Compound	Space group	lab value	Functional	Volume [Å³ per atom]
triclinic Bi₂AlSe₂BrCl₄	P1̄, triclinic	volume = 28.38 Å³/atom (293 K, diffraction)	r²SCAN+rVV10	27.7
orthorhombic La₄Cu₃MoO₁₂	Pmmn, orthorhombic	La4Cu3MoO12 (Pm): volume = 14.90 Å³/atom (153 K, diffraction)	DFT-r2SCAN	14.9
monoclinic CuGaI₂Br₂	C2, monoclinic	-	r²SCAN+rVV10	32.1
monoclinic Na₃Sr₂IrO₆	C2/m, monoclinic	-	DFT-r2SCAN	14.0
orthorhombic LiMgVF₇	C222₁, orthorhombic	-	r²SCAN+U	11.0
TaVCoB5	R-3m	-	DFT-r2SCAN	8.4
monoclinic Lu₂Ge₃O₆N₂	C2/m, monoclinic	-	DFT-PBE	11.8
hexagonal Ba₃InCl₃F₆	P6₃/m, hexagonal	volume = 20.28 Å³/atom (293 K, diffraction)	DFT-r2SCAN	20.4
NbMn2	P63/mmc	-	DFT-r2SCAN	14.7
As2O3	R3m	As2O3 (P21/c): volume = 15.41 Å³/atom (diffraction)	r²SCAN+D4	18.0
wurtzite AlN	-	volume = 10.43 Å³/atom (diffraction)	DFT-r2SCAN	10.4
rhombohedral GdAcIr₃Ga	R3m, rhombohedral	-	DFT-r2SCAN	19.2